Nb₆PtAl [Pm-3] by DFT-r2SCAN (remark: the magnetic order is undecided) → largest site-resolved magnetic moment 0.07 μB, μ_0M_s 0.07 T, magnitude of the spin polarization at the Fermi level 20 %, energy of the lowest non-ferromagnetic order relative to the ferromagnetic state 1 meV per magnetic atom
Fe₂O₃ [I4₁/amd], element: Fe by harmonic phonons (r2SCAN+U, with PBEsol+U's Born charges) → lowest ω_opt(Γ) (r2SCAN+U, < 0 if imaginary) 86 cm⁻¹, highest Γ-point phonon frequency without LO-TO splitting (r2SCAN+U) 729 cm⁻¹, minimum phonon frequency over cell-doubling q-points calculated with r2SCAN+U (negative values indicate imaginary modes) 46 cm⁻¹, lowest phonon frequency ω_min in r2SCAN+U (negative if imaginary, otherwise set to 0) 0 cm⁻¹, phonon ω_max (r2SCAN+U) 731 cm⁻¹, ⟨ωph⟩ (r2SCAN+U) 366 cm⁻¹; vs expt.: Fe2O3 (corundum-type alpha, R-3c): highest zone-centre phonon = 614 cm⁻¹ (powder, Raman)
HfWC₂ [R-3m] by a learned potential, on a structure that the potential relaxed and DFT didn't → volume after relaxation with a machine-learning interatomic potential instead of DFT 11.19 A^3/atom, MLIP formation energy (MLIP-relaxed structure, no DFT relaxation) -0.534 eV per atom, machine-learned force field energy above the hull of competing phases (MLFF-optimised geometry, not optimised by DFT) 116 meV atom⁻¹
(0001)-oriented Lu₃BiIn₄Te₆Se₂ surface [R-3m] by DFT-r2SCAN → surface energy 0.09 J m⁻²
CuBe2BS4 [Pmn21] by DFT-PBEsol → static dielectric constant ε0 8.2
AgZn₂GaSe₄ [I-4], carriers: electrons by PBEsol, with HSE06's band energies → acoustic phonon contribution to electron resistivity (to the nearest 5%) 0.00 %, m*_DOS (electrons, HSE06 bands) 0.13 m0
Pb₂AlTaO₆ [Fm-3m] by Meep, on r2SCAN with the gap of HSE06 → wire-grid polarizer extinction ratio at 193 nm 30.5 dB, WGP transmission T (λ = 193 nm) 26 %
(102)-oriented CeMgSbN surface [P4/nmm] by DFT-r2SCAN → surface energy 0.56 J m⁻²
BaSiO₃ [P-1] by DFT-r2SCAN → bulk modulus 66 GPa
antimonselite (Sb₂Se₃) by rev-vdW-DF2 → density ρ 5.78 g cm⁻³, E_hull (compound itself excluded from the hull) -37 meV atom⁻¹; vs expt.: density = 5.81 g/cm³ (orthorhombic, 298 K)
CoPt₃ [Cmmm] by DFT-r2SCAN → cell volume per atom 14.6 A^3/atom; vs expt.: CoPt3 (Pm-3m): volume = 14.06 Å³/atom (diffraction)
CrF₂ [Pbca] by r2SCAN+U → bulk modulus 57 GPa
TcRu [Pmma], spin-orbit: if heavy by linear response in r2SCAN → λe-ph 0.66
SrCN2 [Pnnm] by DFT-r2SCAN → cell volume per atom 16.8 A^3/atom; vs expt.: SrCN2 (R-3m): volume = 17.12 Å³/atom (293 K, diffraction)
YSc₂Au₃Sb₄ [I-42d], temperature: 600, bands: hse06, carriers: holes, doping: 19 by perturbation theory (r2SCAN) → high-frequency dielectric constant ε∞ used in the AMSET calculation 26.2
(211)-oriented Al₂SiTe surface [I-42d] by DFT-r2SCAN → surface energy 0.79 J m⁻²
NaLaCd2Te2S2 [R-3m] by G0W0 with spin-orbit coupling → calculated electronic band gap 2.56 eV
YBi7Au4O18 [P1] by DFT-HSE06 → calculated electronic band gap 2.22 eV
NaAgCu2O4 [P-1] by Boltzmann equation in r2SCAN+U (remark: without scattering by spins) → maximum-to-minimum directional phonon thermal conductivity ratio at 300 K from r²SCAN+U 3.1, lowest directional κL at 300 K (r²SCAN+U) 6.76 W/m·K, average lattice thermal conductivity at 300 K from the Boltzmann transport equation with r2SCAN+U 12.62 W/m·K
NdAlO3 [R-3c] by r2SCAN+rVV10 (remark: 4f levels left out) → calculated electronic band gap 4.72 eV
(100)-oriented NaCl-type GaTe surface by r2SCAN+rVV10 → work function 4.68 eV
4H-BaRuO3 [P63/mmc], (11-22) surface by DFT-r2SCAN → surface energy 1.09 J m⁻²
chalcopyrite In₀.₅Ga₀.₅Sb by r2SCAN+rVV10 with the gap of HSE06, with independent particles → optical constant k of the film at 365 nm 1.88, refractive index n of the film at 365 nm 3.94
β-In₂Se₃ [R-3m] by DFT-HSE06 → HSE06 Fermi surface complexity factor for electrons 10.6, HSE06 electron effective mass along the lightest direction 0.24 m0, effective mass m* of electrons along the axis of largest mass from the HSE06 hybrid functional 8.79 m0, smallest HSE06-calculated vertical energy difference between the electron band and the next band near the CB edge 2.5 eV, assured Fermi surface complexity factor for electrons from HSE06 10.6, assured electron density-of-states effective mass (HSE06) 1.75 m0